{"compound": "rocksalt hafnium mononitride", "space_group": "Fm-3m", "method": "PBE", "elastic tensor component C44 [GPa]": 118.1, "VRH Poisson's ratio": 0.257, "polycrystalline longitudinal sound velocity [km/s]": 5.964, "polycrystalline transverse sound velocity [km/s]": 3.413, "Θ_D (elastic) [K]": 496.3, "measured": "C44 150 GPa (295 K, neutron scattering), Poisson's ratio 0.25 (cubic), Debye temperature 291 K (NaCl type, 298 K, diffraction, X-ray Debye-Waller factors)"}
{"compound": "Ir11Ni", "space_group": "P-6m2", "system": "-1.2% uniaxial strain along [1-100]", "method": "optB88-vdW", "D(E) averaged from about 0.4 eV below to about 0.4 eV above E_F [states/eV per atom]": 1.300}
{"compound": "trigonal ScGe2SbTe5", "space_group": "P3m1", "method": "B3LYP", "remark": "doubtful: the step to a band edge, which was taken from another method's bands, may not hold here", "calculated minimum direct band gap [eV]": 1.130}
{"compound": "orthorhombic PbCdSSe", "space_group": "Pmm2", "method": "PBEsol", "remark": "doubtful", "electron band mass [m0]": 0.44}
{"compound": "SnZrTe4", "system": "two-dimensional structure", "method": "r2SCAN", "min. optical phonon freq. at Γ (imag. as negative) [cm⁻¹]": 14.30}
{"compound": "trigonal Bi2Mg2Yb", "space_group": "P-3m1", "system": "+1.2% biaxial strain in the (0001) plane", "method": "SevenNet-0 (machine-learned potential)", "remark": "without LO-TO splitting", "top zone-centre optical mode [cm⁻¹]": 178}
{"compound": "cubic BaB6 (barium hexaboride)", "space_group": "Pm-3m", "system": "-2.4% biaxial strain in the (110) plane", "method": "PBE+D3(BJ)", "atomic volume [Å³/atom]": 11, "measured": "unstrained BaB6 (Pm-3m): volume 11.11 Å³/atom (diffraction)"}
{"compound": "fluorite-type CoSi2", "space_group": "Fm-3m", "system": "+0.8% biaxial strain in the (001) plane", "method": "GFN1-xTB (tight binding)", "E(ε) − E(0) [meV per atom]": 0.921, "mean in-plane normal stress in the tension-positive convention [GPa]": 1.301}
{"compound": "Sn2CGe", "space_group": "Pm", "system": "at 6 GPa", "method": "PW91", "remark": "doubtful", "D(E) averaged from about 0.2 eV below to about 0.2 eV above E_F [states/eV per atom]": 0.374}
{"compound": "tetragonal NbAs2 (niobium diarsenide)", "space_group": "I4/mmm", "method": "PBEsol", "D(E) averaged from about 0.2 eV below to about 0.2 eV above E_F [states/eV per atom]": 0.454, "average Fermi velocity [10⁵ m/s]": 8.176}
{"compound": "ordered InSe0.75S0.25", "system": "two-dimensional structure", "method": "PBEsol", "remark": "doubtful", "electron affinity (EA) [eV]": 4.4}
{"compound": "trigonal Cr5Te8", "space_group": "P-3m1", "system": "at 2 GPa", "method": "HSE06", "largest on-site spin moment [Bohr magnetons]": 3.453}